Computed values

compound & space group & case & method & theoretical energy gap [eV] & expt. \\
\hline
Ge$_2$InTe$_3$ & No. 71 & (001)-plane biaxial strain: +3% & HISS+SOC & 0.00 & - \\
InIr$_7$ & No. 225 & using the Pt$_7$In cell parameters & rSCAN & 0.00 & - \\
Cd$_4$Pb$_2$Se$_3$Te$_3$ & No. 8 & - & PBEsol+D3(BJ) & 0.81 & - \\
NpPt & No. 63 & - & optB88-vdW & 0.00 & - \\
In$_2$PbTe$_4$ & No. 97 & using the BaIn$_2$Te$_4$ cell parameters & SCAN & 0.90 & - \\
Sb$_4$SiTe$_7$ & No. 164 & (0001)-plane biaxial strain: +1.2% & HSE12s & 0.40 & - \\
CrS$_4$Zn$_2$ & No. 39 & - & LDA & 0.00 & - \\
Ag$_2$NiSn$_4$ & No. 12 & - & r2SCAN & 0.00 & - \\
SnSe (tin monoselenide) & No. 187 & - & HSE12s & 0.00 & SnSe (orthorhombic GeS type, Pnma): band gap 0.9 eV \\
AsCl$_5$La$_2$Na$_2$ & No. 139 & - & r²SCAN+rVV10 & 0.27 & - \\
AgAu$_2$Fe$_4$ & No. 65 & - & PBEsol+DMFT & 0.00 & - \\
Br$_5$Cs$_2$MoO & No. 107 & - & HSE06 & 2.46 & - \\